Compound	Space group	Case	Method	Volume [Å³ per atom]	lab value
CdHgS2	R3m	-	DFT (PBEsol)	25.2	-
TiSi6C7	No. 160	+1.5% (0001) biaxial strain	MACE-MPA-0 (machine-learned potential)	11.2	-
Sn8CuAu	No. 21	-	PET-OMat-S (machine-learned potential)	25.6	-
TiSiC2	No. 156	+1.6% (11-20) biaxial strain	DFT-LDA	11.5	-
InBN2	P3m1	-	SevenNet-0 (machine-learned potential)	10.8	-
TiBi2MgO6	No. 148	+1.5% (0001) biaxial strain	DFT (PBEsol)	12.5	-
ordered AlP0.5As0.5	No. 115	-	DFT (PBE)	22.1	-
Nb4CN3	No. 65	-	MACE-MPA-0 (machine-learned potential)	11.1	-
Ga3PAs2	P3m1	-	PET-MAD-S 1.6 (machine-learned potential)	21.9	-
TiGa3In2Sb6	No. 25	-	DFT (PBEsol)	30.9	-
GaAuLi2	No. 216	at 5 gigapascals	MS2	13.5	GaAuLi2 (F-43m) at ambient pressure: volume = 14.81 Å³/atom (diffraction)
ordered Sn0.25Ge0.75	No. 186	-1% (0001) biaxial strain	MACE-MPA-0 (machine-learned potential)	26.0	-
MoWB8	C2/m	+2.4% uniaxial strain along [001]	DFT (PBEsol)	8.5	-
HfSnS2Se2	Cm	+2.4% biaxial strain in the (001) plane	MACE-MPA-0 (machine-learned potential)	26.8	-
CaSnO3 (calcium tin oxide)	No. 148	under uniaxial strain of +1% in the [0001] direction	DFT (PBEsol)	13.5	unstrained CaSnO3 (R-3): volume = 13.29 Å³/atom (diffraction)
Co5RhW2	No. 38	-	PET-OMat-S (machine-learned potential)	12.1	-
ordered Ca0.5Sr0.5O2	No. 97	-	DFT (PBEsol)	12.4	-
Hf2N	P42/mnm	-	DFT (PBEsol)	15.0	-
beta-brass (CuZn)	Pm-3m	-	rSCAN	12.5	volume = 12.77 Å³/atom (diffraction)
NbSi7C8	No. 156	-	GFN1-xTB (tight binding)	11.6	-
CsCl-type cobalt aluminide	-	-	PET-OMat-S (machine-learned potential)	11.6	-
MoW2GeSi5	No. 8	-	DFT (r2SCAN)	13.7	-
ordered Zn0.5Hg0.5Se0.25S0.25Te0.5	No. 25	-	SevenNet-0 (machine-learned potential)	29.1	-
InScO3	No. 161	-0.75% (10-10) biaxial strain	PET-OMAD-S+D3(BJ) (machine-learned potential)	11.9	-
Sc2YN3	No. 123	-	DFT-LDA	12.0	-
ordered Si0.5Sn0.5	No. 21	-	DFT (r2SCAN)	21.6	-
Ti6ZrN7	No. 166	under uniaxial strain of +0.75% in the [1-100] direction	DFT (PBE)	10.0	-
Sr2ScNbO6	Amm2	+3% biaxial strain in the (010) plane	MACE-MPA-0 (machine-learned potential)	14.5	-
YCaNa3Se4	No. 215	-	DFT (PBE)	31.4	-
Sn4GePb7	No. 8	-	DFT (r2SCAN)	38.0	-
SnTaBa2O6	No. 123	-	DFT (PBEsol)	14.5	-
Cu2Ag3Co	No. 99	at 4.5 gigapascals	DFT (PBE)	14.2	-